Calculated properties

[DFT-HSE06] intermetallic K3AuSn4 (#59): calculated VBM–CBM gap = 0.8 eV
[r2SCAN+U] sodium iron fluoride NaFeF3 (#63): site magnetic moment (max.) = 3.47 μ_B, saturation magnetization = 0.00 T, magnetic energy difference ΔE = E_other − EFM (lowest-energy other order) = -9 meV per magnetic atom; vs experiment: NaFeF3 (Pnma): ordered moment 4.246 μB (for Fe, 2 K, neutron powder diffraction)
[DFT-r2SCAN] Sc2ZrAg2Cd (P4/mmm), face: (0 0 1): surface energy γ of the (001) face with its energetically favored termination = 1.15 J/m^2, work function of the most stable (001) termination = 3.92 eV
[DFT-r2SCAN] Ac2SnTe (I41/amd), (105) surface: surface energy σ = 0.7 J/m^2